Task: estimate the vdW-DF-cx result for Zr$_{2}$SnC MAX phase (space group P6$_{3}$/mmc).
Answer: formation enthalpy -0.90 eV atom⁻¹

Q: What does PET-MAD (a learned potential that was trained on r²SCAN), at its own relaxed structure and not DFT's give for Cu3Au-type PdAu$_{3}$?
A: The cell volume per atom is 17.1 Å³ per atom.

Q: What does OFR2 give for B33 HfPt?
A: The cell volume per atom is 18.3 Å³ per atom.
In experiments on HfPt (Pm-3m), the volume is 16.85 Å³/atom (diffraction).

Task: estimate the rev-vdW-DF2 result for CrSb$_{2}$ (space group Pnnm).
Answer: cell volume per atom 22.7 Å³ per atom
In experiments on CrSb2 (Pnnm), the volume is 22.59 Å³/atom (diffraction).

Q: What does HSE06+D3 give for NaBa2Cu3S5 (space group C2/m)?
A: The cell volume per atom is 20.2 Å³ per atom.
In the lab, it shows a volume of 21.12 Å³/atom (150 K, diffraction).

Task: estimate the OFR2 result for Sm$_{4}$GaSbS$_{9}$ (space group Aea2).
Answer: formation enthalpy -1.69 eV atom⁻¹

Task: estimate the PBE+D3 result for LaB4 (space group P4/mbm).
Answer: formation enthalpy -0.60 eV atom⁻¹

Task: estimate the HSE06 with spin-orbit coupling result for B1 KBr (lattice parameters and atomic positions from r2SCAN+rVV10).
Answer: calculated direct band gap 5.51 eV
When it is measured, the band gap is 7.4 eV.

Q: What does r²SCAN+rVV10, corrected for spin-orbit coupling give for AgBiP$_{2}$Se$_{6}$ (space group R$\bar{3}$)?
A: The formation enthalpy is -0.21 eV atom⁻¹.

Q: What does PBE give for BeAl6O10 (space group P21/c)?
A: The formation enthalpy is -2.96 eV atom⁻¹.
Experimentally, BeAl6O10 (phase not stated) has a formation enthalpy of -1342.6 kcal/mol, or -3.4248 eV/atom (298 K).

Q: What does r²SCAN+D4 give for LaAu$_{2}$Ge$_{2}$ (space group I4/mmm)?
A: The cell volume per atom is 20.7 Å³ per atom.

Q: What does HSEsol give for α-BiFeO$_{3}$?
A: The cell volume per atom is 12.1 Å³ per atom.
In the lab, it shows a volume of 12.36 Å³/atom (296 K, diffraction).